## YInN2 [R-3m]
GGA-PBE results
remark: doubtful
ε(0): 50.6

## Mo3ReS4Se4 [P3m1], ε_biax = -1.5% in the (0001) plane
PBE+D3(BJ) results
unit-cell parameter a: 3.181 Å
c lattice constant: 24.70 Å
D_calc: 7.046 g/cm^3
mean nearest-neighbour (NN) spacing: 2.444 Å
min. Se–1NN distance: 2.509 Å
maximum distance from Se to its first-shell neighbors: 2.517 Å

## FInO [Fddd], +2.25% shear deformation between [100] and [010]
PET-OMat-S (machine-learned potential) results
strain energy per atom: 1.462 meV per atom
shear stress: 1.569 GPa

## ZrTiN2 [P-6m2], +0.75% biaxial strain in the (0001) plane
LDA results
DOS within ~0.2 eV of EF: 0.258 states/eV per atom
strain energy per atom: 1.964 meV per atom
mean in-plane stress (negative in compression): 4.755 GPa

## Al4As3Sb [Pmm2], -0.8% biaxial strain in the (100) plane
PET-MAD-S 1.6 (machine-learned potential) results
remark: without LO-TO splitting
highest phonon wavenumber at q = 0 (without LO–TO splitting): 377 cm^-1

## Ni3Ag3Sn2 [Pm]
PET-OMat-S (machine-learned potential) results
ΔEf: 0.02 eV per atom

## hcp Ru [P63/mmc]
rSCAN results
volume: 13.5 A^3/atom
measured: volume = 13.57 Å³/atom (diffraction)

## 2H-NbS2 [P63/mmc], at 2 GPa
PBE+D3(BJ) results
remark: without LO-TO splitting
highest phonon wavenumber at q = 0 (without LO–TO splitting): 407 cm^-1
measured: NbS2 (3-layer polytype, R3m) at ambient pressure: highest zone-centre phonon = 450 cm⁻¹ (Raman spectroscopy)